Within rVV10, a neutral S vacancy (site 5 of 5) in Hf2Sn3S10 in P-3m1 (45-atom cell) is found to have a theoretical largest Eg near the Fermi energy of 0.677 eV and a theoretical highest occupied to lowest unoccupied eigenvalue gap of 0.677 eV.
Within r2SCAN, a neutral oxygen monovacancy (V_O) (site 3 of 8) in Mg3CdZn4O8 in P3m1 (supercell of 48 atoms) is found to have a theoretical largest Eg near the Fermi energy of 1.407 eV and a theoretical highest occupied to lowest unoccupied eigenvalue gap of 1.407 eV.
Within HSE06, Cu substituting for Pd in PdSe2O5 in C2/c (1 in 4) is found to have a theoretical largest Eg near the Fermi energy of 2.937 eV, a theoretical highest occupied to lowest unoccupied eigenvalue gap of 2.937 eV, a total magnetic moment per cell of 1 Bohr magnetons and a highest spin magnetic moment among all atomic sites of 0.730 Bohr magnetons.
Within HISS, NaLi2AsO4 in Pmn21 is found to have a theoretical largest Eg near the Fermi energy of 7.376 eV and a theoretical highest occupied to lowest unoccupied eigenvalue gap of 7.376 eV.
Titanium-site lead (Pb_Ti) in titanium(IV) oxide-II (1 of 8 replaced) was studied in mBEEF, where its theoretical largest Eg near the Fermi energy equals 2.477 eV and its theoretical highest occupied to lowest unoccupied eigenvalue gap equals 2.477 eV. As measured, TiO2 (Pbcn) has a band gap of 3.18 eV (powder, nanostructure, valence-loss EELS and UV-VIS diffuse reflectance).
zirconium trisulphide (ZrS3) in P21/m was studied in DD-RSH-CAM, where its theoretical largest Eg near the Fermi energy equals 2.213 eV and its theoretical highest occupied to lowest unoccupied eigenvalue gap equals 2.213 eV. Experimentally, it has an optical gap of 2.17 eV (monoclinic, single crystal, optical transmission).
GeBi4Se7 in P-3m1 was studied in r²SCAN+rVV10, where its theoretical largest Eg near the Fermi energy equals 0.646 eV and its theoretical highest occupied to lowest unoccupied eigenvalue gap equals 0.646 eV.
Hf2Se3Te in Pm was studied in evGW0@r²SCAN, where its theoretical largest Eg near the Fermi energy equals 0.490 eV and its theoretical highest occupied to lowest unoccupied eigenvalue gap equals 0.490 eV.
Mo4SSe4Te3 in Cm was studied in HSE06, where its theoretical largest Eg near the Fermi energy equals 0.782 eV and its theoretical highest occupied to lowest unoccupied eigenvalue gap equals 0.782 eV.
Within HSE06, magnesium-site zinc (Zn_Mg) in MgCdS2 in P-4m2 (1 of 8 replaced) is found to have a theoretical largest Eg near the Fermi energy of 3.062 eV and a theoretical highest occupied to lowest unoccupied eigenvalue gap of 3.062 eV.
AgCd2GaTe4 in I-42m was studied in RS-DDH, where its theoretical largest Eg near the Fermi energy equals 1.202 eV and its theoretical highest occupied to lowest unoccupied eigenvalue gap equals 1.202 eV.
Within SCAN+rVV10, Sc4Al3N7 in Cm is found to have a theoretical largest Eg near the Fermi energy of 0.944 eV and a theoretical highest occupied to lowest unoccupied eigenvalue gap of 0.944 eV.
ZrSe2Br2 in C2/m was studied in HSE06+D3(BJ), where its theoretical largest Eg near the Fermi energy equals 1.963 eV and its theoretical highest occupied to lowest unoccupied eigenvalue gap equals 1.963 eV.
Within HSE06, gallium-site germanium (Ge_Ga) (site 2 of 2) in Ga4Al3Sb7 in R3 (1 of 8 replaced) is found to have a theoretical largest Eg near the Fermi energy of 0.845 eV and a theoretical highest occupied to lowest unoccupied eigenvalue gap of 0.000 eV.
Antimony-site lead (Pb_Sb) in Nb3Sb2Te5 in I-43m (1 of 8 replaced) was studied in B3LYP, where its theoretical largest Eg near the Fermi energy equals 0.845 eV, its theoretical highest occupied to lowest unoccupied eigenvalue gap equals 0.000 eV, its total magnetic moment per cell equals 1 Bohr magnetons and its highest spin magnetic moment among all atomic sites equals 0.213 Bohr magnetons.
Phosphorus-site germanium (Ge_P) in In2Al2PSb3 in P-4m2 (1 of 4 replaced) was studied in HSE06, where its theoretical largest Eg near the Fermi energy equals 0.977 eV and its theoretical highest occupied to lowest unoccupied eigenvalue gap equals 0.000 eV.
Within HSE06, In3PAsSb in P-4m2 is found to have a theoretical largest Eg near the Fermi energy of 0.341 eV and a theoretical highest occupied to lowest unoccupied eigenvalue gap of 0.341 eV.
Zn4SeTe3 in P3m1 was studied in HSE06, where its theoretical largest Eg near the Fermi energy equals 1.606 eV and its theoretical highest occupied to lowest unoccupied eigenvalue gap equals 1.606 eV.
Within r²SCAN+D4, Ga substituting for Zn in Ag2ZnI4 in Pmn21 (1 in 4) (remark: doubtful) is found to have a theoretical largest Eg near the Fermi energy of 1.054 eV.
PtZnC4N4 in P42/mcm was studied in vdW-DF3-opt1, where its theoretical largest Eg near the Fermi energy equals 4.081 eV and its theoretical highest occupied to lowest unoccupied eigenvalue gap equals 4.081 eV.
Within HSE06+D3(BJ), H8CdC4N6S4 in P-1 is found to have a theoretical largest Eg near the Fermi energy of 4.652 eV and a theoretical highest occupied to lowest unoccupied eigenvalue gap of 4.652 eV.
Within TASK, magnesium aluminium oxide (MgAl2O4) in Cmcm is found to have a theoretical largest Eg near the Fermi energy of 7.745 eV and a theoretical highest occupied to lowest unoccupied eigenvalue gap of 7.745 eV.
Within DD-RSH-CAM, TaNbV2O10 in P1 is found to have a theoretical largest Eg near the Fermi energy of 4.613 eV and a theoretical highest occupied to lowest unoccupied eigenvalue gap of 4.613 eV.
Within PBEsol, a freestanding sheet of Ag2TeI6 is found to have a theoretical largest Eg near the Fermi energy of 1.372 eV and a theoretical highest occupied to lowest unoccupied eigenvalue gap of 1.372 eV.